With TM, we obtain for SnGe (space group F-43m) (+4.5% biaxial strain in the (001) plane) a density of states N(E) averaged over approximately EF ± 0.2 eV of 0.065 states/eV per atom and a ΔE vs. the undeformed cell of 27.85 meV per atom.
Calculations on PbCdSn2Te4 (space group P2/m, #10) with PET-OMat-S (machine-learned potential) (remark: without LO-TO splitting) yield a highest-frequency Γ mode without LO–TO splitting of 110 cm-1.
Calculations on FeB-type TiSi (+1.6% biaxial strain in the (100) plane) with HSE06 yield a density of states N(E) averaged over approximately EF ± 0.2 eV of 0.190 states/eV per atom, a ΔE vs. the undeformed cell of 7.030 meV per atom and a half-trace of the in-plane stress tensor (compression negative) of 4.749 GPa.
Calculations on Lu2RuNi3 (space group R-3m, #166) (-3.6% biaxial strain in the (10-10) plane, other dimensions held) with PET-OMat-S (machine-learned potential) yield a lowest optical phonon frequency at Γ (imaginary shown as negative) of 103.2 cm-1.
Calculations on Sn (space group Fmmm) with LDA yield a density of states N(E) averaged over approximately EF ± 0.4 eV of 0.522 states/eV per atom, a maximum zone-centre vibrational frequency of the computational cell of 98.35 cm-1, an orientationally averaged unscreened plasma frequency of 11.43 eV and a direction-averaged ρλ of 6.051 10⁻¹⁶ Ω m².
With PBEsol, we obtain for InB4N5 (space group Imm2, #44) an electron effective mass of 0.49 m0.
With PBEsol, we obtain for CsLaZnTe3 (space group Cmcm) a one-third of the trace of the high-frequency dielectric tensor of 6.586 and a long-wavelength index of refraction (isotropic average) of 2.566.
With r²SCAN+SOC, we obtain for In4GaP5 (space group I-4) an E_f of -0.40 eV/atom.
With PBEsol, we obtain for VCuZn6 (space group P4/mmm, #123) a B0 of 124 GPa.
Calculations on Sc2BiSe (space group R-3m, #166) with HSE06 yield a theoretical band gap of 0.00 eV.
With r2SCAN, we obtain for MgPd5 (space group P-62m, #189) (on the lattice of RuPd5) an average distance from each atom to its closest neighbor of 2.737 Å and an average Mg-site bond length (12 nearest neighbors) of 2.751 Å.
Calculations on SrScPt2Zn (space group I-4m2) with SevenNet-0 (machine-learned potential) yield a GH of 18.39 GPa, an E_VRH of 51.37 GPa, an elastic stiffness constant C11 of 87.38 GPa, an elastic stiffness constant C12 of 70.64 GPa, an elastic stiffness constant C13 of 79.43 GPa and an elastic stiffness constant C33 of 139.9 GPa.
With r2SCAN, we obtain for Mg3CdO4 (space group C2/m, #12) an average Cd-site bond length (6 nearest neighbors) of 2.285 Å.
Calculations on YAsSe4 (space group P-1, #2) (at 0.5 GPa) with HSE06+D3(BJ) yield a mean atomic volume of 25.2 Å3/atom.
Calculations on scheelite-type LuVO4 (+1% biaxial strain in the (110) plane) with PBEsol yield a mean atomic volume of 11.3 Å3/atom. When unstrained LuVO4 (I41/amd) is measured, the volume is 12.80 Å³/atom (298 K, diffraction).
Calculations on LaYPd2Ga2 (space group P-3m1, #164) (on the lattice of LaScPd2Ga2) with r2SCAN yield an average distance from each atom to its closest neighbor of 2.753 Å and an average Y-site bond length (12 nearest neighbors) of 2.998 Å.
With r2SCAN, we obtain for Y2Ni2Te (space group P-6m2, #187) (remark: doubtful: two programs disagree under PBEsol) a bare c-axis plasma frequency ωp,c of 1.214 eV.
With PBEsol, we obtain for stannite Cu2CdSnSe4 (+4.5% uniaxial strain along [001], other dimensions held) (remark: without LO-TO splitting) a highest-frequency Γ mode without LO–TO splitting of 209 cm-1.
With PBE0-1/3, we obtain for Mg5HgO6 (space group P-6m2, #187) (remark: doubtful: the result may have an error that comes from the set-up or the analysis) a threshold energy for strong absorption (10 per micrometer) of 2.494 eV, an optical reflectivity at a wavelength of 589 nm of 11.10 % and a refractive index n (λ = 589 nm) of 1.999.
With r2SCAN, we obtain for cubic CdTe (+1.12% shear strain between [001] and [110]) a ΔE vs. the undeformed cell of 0.274 meV per atom and a tangential stress of 0.222 GPa.
Calculations on BiSbIn2S6 (space group Pm, #6) with HSE06 (remark: doubtful: it includes the strain energy of another functional's geometry) yield a mixing energy relative to BiInS3 and SbInS3 in the P21/m structure of -0.246 meV per atom.
Calculations on Se4O9 (space group R-3) (-3% biaxial strain in the (0001) plane, other dimensions held) with LDA yield a theoretical minimum direct energy gap of 1.849 eV.
Calculations on orthorhombic tridymite (SiO2) (space group C2221, #20) (-0.5% biaxial strain in the (001) plane) with r2SCAN (remark: without LO-TO splitting) yield a highest-frequency Γ mode without LO–TO splitting of 1259 cm-1. In the lab, unstrained SiO2 (P42/mnm) shows a highest zone-centre phonon of 966.2 cm⁻¹ (Raman).
Calculations on In2Al2N3As (space group R3m, #160) with MS0 yield a density of states N(E) averaged over approximately EF ± 0.2 eV of 0.159 states/eV per atom.
With HSE06, we obtain for Zr3BN (space group R-3, #148) (on the lattice of Zr3CN) a density of states N(E) averaged over approximately EF ± 0.2 eV of 0.470 states/eV per atom.
Calculations on Cd5MgS4Se2 (space group Pmm2, #25) with r2SCAN yield a one-third of the trace of the high-frequency dielectric tensor of 5.409 and a long-wavelength index of refraction (isotropic average) of 2.326.
With rSCAN, we obtain for PtTe2 (space group P-3m1) (-2.4% biaxial strain in the (0001) plane) a density of states N(E) averaged over approximately EF ± 0.2 eV of 0.347 states/eV per atom, an average band velocity magnitude at EF of 4.866 10⁵ m/s, a ΔE vs. the undeformed cell of 13.91 meV per atom and a half-trace of the in-plane stress tensor (compression negative) of -3.394 GPa.
Calculations on ScMoN3 (space group Ama2, #40) (+3% biaxial strain in the (100) plane) with r2SCAN yield a lowest optical phonon frequency at Γ (imaginary shown as negative) of 53.30 cm-1.
Calculations on K2Li4LaAcAs4 (space group C2/m, #12) with SCAN+rVV10 (remark: doubtful: it includes the strain energy of another functional's geometry) yield a mixing energy relative to KLi2AcAs2 and KLi2LaAs2 in the P-3m1 structure of 2.670 meV per atom.
With MACE-MPA-0 (machine-learned potential), we obtain for Ni6HfAl (space group P-6m2, #187) a GH of 62.67 GPa, an E_VRH of 167.1 GPa, an elastic stiffness constant C11 of 257.4 GPa, an elastic stiffness constant C12 of 137.3 GPa, an elastic stiffness constant C13 of 105.0 GPa and an elastic stiffness constant C33 of 290.5 GPa.
Calculations on ZnZr3N4 (space group I4/mmm, #139) with PBEsol yield a B0 of 247 GPa.
Calculations on MgYAlSi2 (space group P3m1, #156) with HSE03 yield a B0 of 73 GPa.